| crystal | symmetry | case | functional | remark | electron work function [eV] | measured |
|---|---|---|---|---|---|---|
| Ca3Pd2Ag (110) | P4/mmm, tetragonal | 7.5 Å film | GGA-PBEsol | - | 3.14 | - |
| FeSi-type CrGe (001) | - | 9.4 Å film | GGA-PBEsol | doubtful | 4.35 | - |
| MgYNi2Si2 (10-10) | P-3m1, trigonal | 10.5 Å film | GGA-PBEsol | - | 4.74 | - |
| ZrCu2Ga | P63/mmc | (10-10) surface, 7.2 Å film | DFT-LDA | - | 4.19 | - |
| Rb2IrO2F4 (110) | C2/m, monoclinic | 10.3 Å film | GGA-PBEsol | - | 4.05 | - |
| CaGaAl2 | - | (001) film, about 11 Å thick (on the ordered crystal's own axes), with Sn for the outermost Al | GGA-PBEsol | - | 4.13 | - |
| Ti6CuGa2 (10-10) | P-62m, hexagonal | 18.8 Å film | r²SCAN | - | 4.14 | - |
| V9Ir (100) | C2/m, monoclinic | 18.0 Å film | HSEsol | - | 3.86 | - |
| Au4Ag5In | C2/m | (100) surface, 7.2 Å film | GGA-PBEsol | - | 4.47 | - |
| HfIr8 (110) | I4/mmm, tetragonal | 11.6 Å film | DFT-LDA | - | 5.23 | - |
| FePtPdNi (11-20) | R3m, rhombohedral | 4.0 Å film | r²SCAN | - | 4.54 | - |
| FeSi2 (001) | P4/mmm, tetragonal | 5.1 Å film | r2SCAN+rVV10 | - | 5.35 | FeSi2 (Cmce): work function = 4.7 eV (film, ultraviolet photoelectron spectroscopy) |